MgCoTiP3O12 (R3c) | r2SCAN+U | volume per atom: 12 A^3/atom
Tl2Au2UTe4 (thallium gold uranium telluride) (C2/m) | r2SCAN+rVV10 | volume per atom: 30 A^3/atom
BaLaAl intermetallic (Imm2) | r²SCAN | volume per atom: 40 A^3/atom
PuAgCsSeS2 (P21/m) | r2SCAN+rVV10 | volume per atom: 29 A^3/atom
NbNi3Zn2 intermetallic (P4/mmm) | r²SCAN | volume per atom: 12 A^3/atom
Li3Sc3HfS8 (lithium scandium hafnium sulfide) (R-3m) | r²SCAN | volume per atom: 19 A^3/atom
PbCd2O4 (lead cadmium oxide) (Pbam) | r²SCAN | volume per atom: 13 A^3/atom
TiRu4Sn3 intermetallic (I4/mmm) | r²SCAN | volume per atom: 16 A^3/atom
Sr2MnPt4Ge3 (strontium manganese platinum germanide) (P-4m2) | r²SCAN | volume per atom: 20 A^3/atom
Li2AgRuCl8 (lithium silver ruthenium chloride) (P2/m) | r²SCAN | volume per atom: 22 A^3/atom
HgC4N2H4Br2 (Imma) | r2SCAN+rVV10 | volume per atom: 14 A^3/atom
LiBaUN3 (lithium barium uranium nitride) (P21/m) | r²SCAN | volume per atom: 16 A^3/atom
La5AgPb3 intermetallic (P63/mcm) | r²SCAN | volume per atom: 33 A^3/atom
Y5Se (yttrium selenide) (Cm) | r²SCAN | volume per atom: 31 A^3/atom
Ra2Ge (radium germanide) (Pnma) | r²SCAN | volume per atom: 43 A^3/atom
ErN3O9 (P21/c) | r2SCAN+rVV10 | volume per atom: 12 A^3/atom
RaPuS3 (Pnma) | r2SCAN+rVV10 | volume per atom: 28 A^3/atom
Ca3CdSe4 (calcium cadmium selenide) (P4/mmm) | r2SCAN+rVV10 | volume per atom: 25 A^3/atom
VSe2O6 (P4cc) | r2SCAN+U | volume per atom: 14 A^3/atom
Hf6PtBi intermetallic (Pm-3) | r²SCAN | volume per atom: 21 A^3/atom
CrSrTeO6 (P312) | r²SCAN | volume per atom: 14 A^3/atom
Sc4GaCBi (Cmcm) | r²SCAN | volume per atom: 21 A^3/atom
CsKAgP (cesium potassium silver phosphide) (P21/m) | r2SCAN+rVV10 | volume per atom: 31 A^3/atom
TlTaS3 (thallium tantalum sulfide) (Pnma) | r²SCAN | volume per atom: 24 A^3/atom; vs observed: volume 22.97 Å³/atom (diffraction)